First-principles data

In the lab, NaFeMo2O8 (C2/c) shows a = 9.87, b = 5.31, c = 13.57 Å (on the paper's own axes). PBE+U predicts that NaFeMo2O8 [C2/c] has a lattice parameter a of 9.971 Å, a lattice parameter b of 5.377 Å, a cell parameter along the c axis of 14.00 Å and a lattice angle β of the conventional cell of 90.40 deg.
PBEsol gives VTiNb₂Si₄ [Pmm2, No. 25] a lattice parameter a of 3.269 Å, a lattice parameter b of 7.797 Å, a cell parameter along the c axis of 4.601 Å, a theoretical density of 5.621 g/cm3, an average nearest-neighbor distance ⟨d_NN⟩ of 2.558 Å and a shortest center-to-vertex distance in the V coordination polyhedron of 2.511 Å.
As measured, unstrained CuF2 (P21/c) has a density of 4.85 g/cm³. r2SCAN+D3(BJ) predicts that CuF2 [Pbca] (-1% uniaxial strain along [100]) has a lattice parameter a of 4.618 Å, a lattice parameter b of 5.065 Å, a cell parameter along the c axis of 5.523 Å, a theoretical density of 5.221 g/cm3, an average nearest-neighbor distance ⟨d_NN⟩ of 1.899 Å and a shortest center-to-vertex distance in the F coordination polyhedron of 1.899 Å.
r2SCAN+D3(BJ) predicts that MoWNbS₆ [Cm, No. 8] (-3% biaxial strain in the (010) plane) has a lattice parameter a of 11.82 Å, a lattice parameter b of 3.265 Å, a cell parameter along the c axis of 9.306 Å, a theoretical density of 6.025 g/cm3, an average nearest-neighbor distance ⟨d_NN⟩ of 2.391 Å and a shortest center-to-vertex distance in the Mo coordination polyhedron of 2.370 Å.
In the lab, YAlO3 (perovskite, Pnma) at ambient pressure shows a density of 5.37 g/cm³ (single crystal). PBE gives cubic perovskite YAlO3 [Pm-3m] (at 5 GPa) a lattice parameter a of 3.684 Å, a theoretical density of 5.444 g/cm3, an average nearest-neighbor distance ⟨d_NN⟩ of 1.994 Å, a shortest center-to-vertex distance in the O coordination polyhedron of 1.842 Å, a distance from oxygen to the furthest atom in its first coordination sphere of 1.842 Å and a volume strain ε_V of -2.336 %.
r²SCAN gives PtAg₃ [Pm3̄m, No. 221] a lattice parameter a of 4.055 Å, a theoretical density of 12.91 g/cm3, an average nearest-neighbor distance ⟨d_NN⟩ of 2.868 Å, a shortest center-to-vertex distance in the Ag coordination polyhedron of 2.868 Å and a distance from silver to the furthest atom in its first coordination sphere of 2.868 Å.
PBEsol predicts that Sn₄InAu₃ [P3̄m1, No. 164] (-2.25% biaxial strain in the (11-20) plane) has a lattice parameter a of 4.335 Å, a cell parameter along the c axis of 22.76 Å, a theoretical density of 10.33 g/cm3, an average nearest-neighbor distance ⟨d_NN⟩ of 2.807 Å, a shortest center-to-vertex distance in the Sn coordination polyhedron of 2.779 Å and a distance from tin to the furthest atom in its first coordination sphere of 3.567 Å.
r²SCAN predicts that CrNbO₄ (chromium niobate) [I4̄m2, No. 119] (+0.5% biaxial strain in the (110) plane) has a lattice parameter a of 3.899 Å, a cell parameter along the c axis of 9.513 Å, a theoretical density of 4.798 g/cm3, an average nearest-neighbor distance ⟨d_NN⟩ of 1.981 Å, a shortest center-to-vertex distance in the O coordination polyhedron of 1.975 Å and a distance from oxygen to the furthest atom in its first coordination sphere of 2.007 Å.
PBE predicts that IrTiO₃ [R3c, No. 161] has a lattice parameter a of 5.005 Å, a cell parameter along the c axis of 15.18 Å, a theoretical density of 8.714 g/cm3 and an average nearest-neighbor distance ⟨d_NN⟩ of 1.997 Å.
PBEsol predicts that AlNi₂W [Fm3̄m, No. 225] has a lattice parameter a of 5.849 Å, a theoretical density of 10.89 g/cm3, an average nearest-neighbor distance ⟨d_NN⟩ of 2.533 Å, a shortest center-to-vertex distance in the W coordination polyhedron of 2.533 Å and a distance from tungsten to the furthest atom in its first coordination sphere of 2.533 Å.
When unstrained InSe (phase not stated) is measured, the density is 5560 kg/m³. PBE+D3(BJ) gives monoclinic indium monoselenide (+0.75% biaxial strain in the (010) plane) a lattice parameter a of 11.98 Å, a lattice parameter b of 4.120 Å, a cell parameter along the c axis of 4.536 Å, a theoretical density of 6.149 g/cm3, an average nearest-neighbor distance ⟨d_NN⟩ of 2.700 Å and a shortest center-to-vertex distance in the In coordination polyhedron of 2.700 Å.
In experiments on FePd (P4/mmm), a = 2.73, c = 3.73 Å (L1_0, small primitive tetragonal cell). PBEsol predicts that L10 iron palladium has a lattice parameter a of 2.663 Å, a cell parameter along the c axis of 3.710 Å, a theoretical density of 10.24 g/cm3, an average nearest-neighbor distance ⟨d_NN⟩ of 2.643 Å, a shortest center-to-vertex distance in the Pd coordination polyhedron of 2.643 Å and a distance from palladium to the furthest atom in its first coordination sphere of 2.663 Å.
PBE gives Zn₂Mg₂Si₄P₃N₅ [P1, No. 1] (+1% uniaxial strain along [100]) a lattice parameter a of 5.413 Å, a lattice parameter b of 5.983 Å, a cell parameter along the c axis of 6.881 Å, a theoretical density of 3.389 g/cm3, an average nearest-neighbor distance ⟨d_NN⟩ of 1.948 Å and a shortest center-to-vertex distance in the P coordination polyhedron of 2.221 Å.
Experiment gives SnS (Pnma) a = 11.201, b = 3.988, c = 4.332 Å (powder XRD, on the paper's own axes) and a density of 5.08 g/cm³ (288 to 298 K). rev-vdW-DF2 gives α-tin monosulfide [Pnma, No. 62] a lattice parameter a of 11.31 Å, a lattice parameter b of 4.024 Å, a cell parameter along the c axis of 4.317 Å, a theoretical density of 5.095 g/cm3, an average nearest-neighbor distance ⟨d_NN⟩ of 2.651 Å and a shortest center-to-vertex distance in the Sn coordination polyhedron of 2.651 Å.
PBE gives AlGaIn₂O₆ [P6̄m2, No. 187] (+3% biaxial strain in the (11-20) plane) a lattice parameter a of 3.384 Å, a cell parameter along the c axis of 12.49 Å, a theoretical density of 5.830 g/cm3, an average nearest-neighbor distance ⟨d_NN⟩ of 2.007 Å, a shortest center-to-vertex distance in the In coordination polyhedron of 2.214 Å and a distance from indium to the furthest atom in its first coordination sphere of 2.266 Å.
rev-vdW-DF2 predicts that ZnCu2SnO4 [P4mm] (at 1.5 GPa) has a lattice parameter a of 3.841 Å, a cell parameter along the c axis of 7.173 Å, a theoretical density of 5.888 g/cm3, an average nearest-neighbor distance ⟨d_NN⟩ of 1.996 Å, a shortest center-to-vertex distance in the Cu coordination polyhedron of 1.942 Å and a distance from copper to the furthest atom in its first coordination sphere of 1.951 Å.